Simulation summary

Cs2GeF6 in Fm-3m was studied in PET-MAD-S 1.6 (machine-learned potential), where its shear modulus (Hill average) equals 9.56 GPa, its Young's modulus (Hill average) equals 24.47 GPa, its elastic constant C11 equals 30.67 GPa, its elastic constant C12 equals 12.45 GPa, its elastic constant C44 equals 9.87 GPa and its Poisson's ratio (Hill average) equals 0.280.
PtGeSb2Te5 in P3m1 (+1.5% biaxial strain in the (0001) plane) was studied in rev-vdW-DF2, where its strain normal to the (0001) plane equals -2.220 %.
Within GGA-PBE, NiPd2PtSi4 in Pm (at 1.5 GPa) is found to have a density of states within about 0.2 eV of the Fermi level of 0.282 states/eV per atom.
Within GGA-PBE, GeSiO4 in Cmmm (+2.4% uniaxial strain along [100]) is found to have a static dielectric constant of 14.9.
Within rev-vdW-DF2, WMoTe4 in C2/m (-0.8% uniaxial strain along [001]) is found to have a lattice constant a of 28.84 Å, a lattice constant b of 3.542 Å, a lattice constant c of 6.076 Å, a density of 8.648 g/cm³, a mean distance to the nearest neighbour of 2.728 Å and a shortest distance from Mo to its first shell of neighbours of 2.728 Å.
AlGaIn2N4 in P-42m was studied in GGA-PBE, where its volume equals 13.5 Å³/atom.
Within GGA-PBE, a nanosheet of TiHfSe2Te2 is found to have a mean distance to the nearest neighbour of 2.670 Å, a height between the outermost atoms of 3.362 Å, a lattice constant a of 3.754 Å, a lattice constant b of 6.524 Å and a mean distance from the Ti site to its 6 nearest neighbours of 2.700 Å.
Ta2W in P-3m1 was studied in RPBE, where its density of states within about 0.2 eV of the Fermi level equals 0.995 states/eV per atom and its mean Fermi velocity equals 4.645 10⁵ m/s.
Within LDA, vacancy-ordered double perovskite PdCs2Br6 is found to have a volume of 30.0 Å³/atom.
Within GGA-PBE, CaAl2HfO6 in R32 (at 7.5 GPa) is found to have a calculated smallest direct gap of 4.066 eV.
Within GGA-PBEsol, Sr2Bi2O4BrCl in Amm2 is found to have a calculated band gap of 3.17 eV.
In8GeSiO16 in P-1 (at 6 GPa) was studied in GGA-PBEsol (remark: doubtful), where its hole mass (harmonic mean over directions) equals 4.897 m_e.
CrLiO2 in C2/m was studied in LDA, where its net magnetic moment equals 0.00 μB/atom.
InScO3 in R3c (+2.4% biaxial strain in the (0001) plane) was studied in PET-MAD-S 1.6 (machine-learned potential), where its volume equals 12.5 Å³/atom.
Within GGA-PBEsol, Rh in P6_3/mmc is found to have a density of states within about 0.2 eV of the Fermi level of 1.445 states/eV per atom.
HfSi2N4 in Pm (at 10 GPa) was studied in GFN1-xTB (tight binding), where its volume equals 11.1 Å³/atom.
Within LDA, GaIn2P2As in P3m1 is found to have a bulk modulus of 71 GPa.
MoSi in Cmmm (on the lattice of TiSi) was studied in rSCAN, where its density of states within about 0.2 eV of the Fermi level equals 0.823 states/eV per atom.
Ti2Sc2O7 in C2/m (+0.75% biaxial strain in the (010) plane) was studied in GGA-PBEsol (remark: doubtful), where its hole mass (harmonic mean over directions) equals 1.373 m_e.
Within PET-MAD-S 1.6 (machine-learned potential), Cd4S3Te in Cm is found to have a shear modulus (Hill average) of 14.46 GPa, a Young's modulus (Hill average) of 39.71 GPa, a Poisson's ratio (Hill average) of 0.373, a longitudinal speed of sound in a polycrystal of 3.757 km/s, a transverse speed of sound in a polycrystal of 1.689 km/s and an elastic Debye temperature of 187.7 K.
HfTi2SrO6 in R32 was studied in SevenNet-0 (machine-learned potential), where its volume equals 11.8 Å³/atom.
Within GGA-PBEsol, AlIn6As7 in Cm is found to have a calculated band gap of 0.00 eV.
Within LAK, face-centered cubic Co is found to have a density of states within about 0.2 eV of the Fermi level of 0.625 states/eV per atom, a mean Fermi velocity of 5.373 10⁵ m/s, a spin polarisation near the Fermi level of -61.15 %, a shear modulus (Hill average) of 94.59 GPa, a Young's modulus (Hill average) of 242.3 GPa and an elastic constant C11 of 242.1 GPa. In experiments on it, the Young's modulus is 199.7 GPa (β (fcc), 298 K) and the C11 is 225 GPa (298 K). In experiments on Co (P63/mmc), the shear modulus is 76.3 GPa.
Within HSE, a sheet of H2MnO2 (+1% biaxial strain in its plane) is found to have an electron affinity of 1.40 eV.